| crystal | symmetry | system | experiment | functional | remark | result |
|---|---|---|---|---|---|---|
| Al4As3GaSb2 | Cm | substitutional Sn on the Sb site (site 1 of 2), site fraction 1/6 | - | PBEsol+D3(BJ) | doubtful | cell spin magnetic moment 0.156 Bohr magnetons; max. atomic spin moment ms 0.016 Bohr magnetons |
| Mo4S2Se3Te3 | P3m1 | neutral S monovacancy (site 2 of 2), 36-atom supercell | - | rev-vdW-DF2 | doubtful | cell spin magnetic moment 0.144 Bohr magnetons; max. atomic spin moment ms 0.036 Bohr magnetons |
| Se4TeZn5 | R3m | - | - | DFT-LDA | - | atomic volume 22.7 Å³/atom |
| fcc HNi | - | (001) slab, 5.6 Å thick layer | - | DFT (PBEsol) | doubtful | electronic DOS in a window of about ±0.2 eV centered on the Fermi energy 0.623 states/eV per atom |
| SrZn2Sb2 | P-3m1 | (11-20) surface, 4.5 Å film | bulk SrZn2Sb2 (P-3m1): band gap 0.27 eV (polycrystal, thermal gap from the Seebeck maximum) | DFT (PBEsol) | - | calculated lowest direct bandgap 1.511 eV |
| zinc-blende MgO | - | (110) slab, 9.8 Å thick layer | MgO (Fm-3m): mean surface energy 1.04 J/m² (total surface energy, extrapolated to 0 K, heat of solution) | MACE-MPA-0 (machine-learned potential) | - | surface energy per unit area 1.38 J m-2 |
| β-ClNZr | - | 2D sheet, number of layers: 2 | bulk ClNZr (R-3m): smallest direct gap 3.4 eV (at an unstated temperature, by optical absorption) | DFT-LDA | - | calculated lowest direct bandgap 2.073 eV |
| rhombohedral Sb2Se3 | R-3m | sheet, 3 layers | - | PET-MAD-S 1.6+D3(BJ) (machine-learned potential) | - | cleavage energy 0.38 J m-2 |